Simulation summary

ZnSiO3 (R32) by DFT-PBE => volume 9.1 Å³/atom; vs observed: ZnSiO3 (C2/c): volume = 11.05 Å³/atom (diffraction)
intermetallic Mo₇Ag (C2/m, No. 12), +1% biaxial strain in the (001) plane by EAM (force field) => volume 16.2 Å³/atom
Nb3Co3SnGeSi2 (Pm), -1% uniaxial strain along [100] by PET-OMAD-S (machine-learned potential) => volume 15.1 Å³/atom
FISr (P6₃/mmc, No. 194) by SevenNet-l3i5 (machine-learned potential) => volume 27.4 Å³/atom
ScZnInC₂ (scandium zinc indium carbide) (P4̄m2, No. 115) by DFT-PBE => volume 15.7 Å³/atom
CaTl₂Si₂ (calcium thallium silicide) (P4mm, No. 99) by SevenNet-0 (machine-learned potential) => volume 30.6 Å³/atom
Ti4NbN5 (C2/m), -2% uniaxial strain along [100] by DFT-PBE => volume 9.8 Å³/atom
ordered W₀.₇₅Mo₀.₂₅STe (Pm, No. 6), +2% uniaxial strain along [010] by r2SCAN+D3(BJ) => volume 22.4 Å³/atom